Calculations on NaCuMnSe2 [P3m1, #156] with r²SCAN+rVV10 yield an average volume per atom of 20 A^3/atom.
Calculations on InNbF6 [R-3, #148] with r2SCAN yield an average volume per atom of 19 A^3/atom.
Calculations on YRuSn2 [Cmcm, #63] with r2SCAN yield an average volume per atom of 22 A^3/atom.
Calculations on Li3Mn2(P2O7)2 [P1, #1] with r²SCAN+U yield an average volume per atom of 12 A^3/atom.
With r²SCAN+rVV10, we obtain for Na2Y(CO3)F3 [Pbca, #61] an average volume per atom of 12 A^3/atom.
With r²SCAN+rVV10, we obtain for Sr3Ga2O6 [R-3, #148] an average volume per atom of 16 A^3/atom.
Calculations on Ho8Cr7O28(PO4) [I222, #23] with r²SCAN+U yield an average volume per atom of 13 A^3/atom.
With r2SCAN, we obtain for Pr7P5Te [Cmcm, #63] an average volume per atom of 28 A^3/atom.
With r2SCAN, we obtain for pyrochlore yttrium dititanate [Fd-3m, #227] an average volume per atom of 12 A^3/atom. In the lab, it shows a volume of 11.70 Å³/atom (293 K, diffraction).
With r²SCANh, we obtain for wurtzite-stannite Cu2HgGeS4 [Pmn21, #31] an average volume per atom of 20 A^3/atom. Experimentally, Cu2HgGeS4 (I-42m) has a volume of 19.84 Å³/atom (diffraction).
With r2SCAN, we obtain for YCoNi [Imma, #74] an average volume per atom of 15 A^3/atom.
With r²SCAN+U, we obtain for Ca2CrNbO6 [P21/c] an average volume per atom of 11 A^3/atom.
Calculations on B20 rhodium germanide [P213, #198] with r2SCAN yield an average volume per atom of 15 A^3/atom. Experimentally, RhGe (Pnma) has a volume of 15.01 Å³/atom (diffraction).
Calculations on DyAuGe [P63mc, #186] with r2SCAN yield an average volume per atom of 21 A^3/atom. When it is measured, the volume is 20.46 Å³/atom (diffraction).
Calculations on La4Pd3Sn [Pmm2, #25] with r2SCAN yield an average volume per atom of 27 A^3/atom.
Calculations on MnCo5Ga2 [P4/mmm, #123] with r2SCAN yield an average volume per atom of 12 A^3/atom.